{"formula": "full-Heusler Fe₂SiTi", "xc": "r2SCAN", "calculated smallest valence-to-conduction band gap at the same k-point [eV]": 0.840, "lab value": "Fe2SiTi (full Heusler L2_1, Fm-3m): band gap = 0.4 eV (film, 300 K, optical absorption)"}
{"formula": "Cd₄SSeTe₂", "sg": "No. 160", "xc": "LAK", "calculated smallest valence-to-conduction band gap at the same k-point [eV]": 0.681}
{"formula": "Al₃AsSb₂", "sg": "No. 115", "xc": "HSE06", "calculated smallest valence-to-conduction band gap at the same k-point [eV]": 1.400, "hole effective mass (harmonic mean over directions) [m0]": 0.223}
{"formula": "S₂Sb₂Se", "sg": "No. 166", "case": "at a pressure of 1.5 GPa", "xc": "HSE12", "calculated smallest valence-to-conduction band gap at the same k-point [eV]": 0.839, "lab value": "S2Sb2Se (alloy, Pnma): band gap = 1.42 eV (film, optical transmission)"}
{"formula": "Ag₂LiRbTe₂", "sg": "No. 164", "xc": "HSE06", "calculated smallest valence-to-conduction band gap at the same k-point [eV]": 1.424}
{"formula": "CuGa₂PSe₂", "sg": "No. 119", "xc": "HSE06", "calculated smallest valence-to-conduction band gap at the same k-point [eV]": 1.277, "hole effective mass (harmonic mean over directions) [m0]": 0.291}
{"formula": "wadsleyite (Mg2SiO4)", "sg": "Imma", "xc": "r2SCAN+D3(BJ)", "calculated smallest valence-to-conduction band gap at the same k-point [eV]": 5.677, "lab value": "Mg2SiO4 (forsterite, Pnma): band gap = 8.8 eV (298 K, approximate value)"}
{"formula": "Cl₂H₄MgO₂", "sg": "No. 12", "xc": "DD-r2SCANH", "calculated smallest valence-to-conduction band gap at the same k-point [eV]": 9.215}
{"formula": "HgRb₂Se₄Si", "sg": "No. 121", "xc": "PBEsol", "calculated smallest valence-to-conduction band gap at the same k-point [eV]": 1.947}
{"formula": "CaINSr", "sg": "No. 186", "xc": "PBEsol+D3", "calculated smallest valence-to-conduction band gap at the same k-point [eV]": 2.252}
{"formula": "4H-zinc(II) sulfide", "sg": "No. 186", "xc": "GLLB-SC", "calculated smallest valence-to-conduction band gap at the same k-point [eV]": 3.686, "lab value": "band gap = 3.85 eV (4H)"}
{"formula": "indium(I) chloride", "sg": "No. 63", "case": "(001) in-plane biaxial strain of +1.5%", "xc": "HSE06", "calculated smallest valence-to-conduction band gap at the same k-point [eV]": 1.952}
{"formula": "indium monosulfide", "sg": "No. 166", "case": "ε_biax = -3% in the (0001) plane, all other strains zero", "xc": "optB88-vdW", "calculated smallest valence-to-conduction band gap at the same k-point [eV]": 1.124, "lab value": "unstrained InS (Pnnm): smallest direct gap = 2.45 eV (single crystal, 290 K, electroreflectance)"}
{"formula": "strontium diphosphate", "sg": "No. 12", "case": "[001]–[010] shear strain: +1.12%", "xc": "DSH", "calculated smallest valence-to-conduction band gap at the same k-point [eV]": 9.559}
{"formula": "Ca3Lu4O9", "sg": "R32", "xc": "HISS+SOC", "calculated smallest valence-to-conduction band gap at the same k-point [eV]": 5.860}
{"formula": "Cl₂CuK", "sg": "No. 122", "case": "(001) in-plane biaxial strain of -1.5%", "xc": "MS1", "calculated smallest valence-to-conduction band gap at the same k-point [eV]": 1.772}